Computed values

A15 trimolybdenum silicide was studied in PET-OMat-S (machine-learned potential), where its formation energy per atom equals -0.3 eV/atom. Experiment gives Mo3Si (Pm-3n) a formation enthalpy of -125.2 kJ/mol (298 K, combustion calorimetry).